r2SCAN+D3(BJ)-ATM predicts that C12H4I4O2S4 in P-1, No. 2 has an average volume per atom of 17 Å^3/atom. In experiments on it, the volume is 17.76 Å³/atom (300 K, diffraction).
r2SCAN+D3(BJ) predicts that BiTe2Cl4 in P-1, No. 2 has an average volume per atom of 32 Å^3/atom.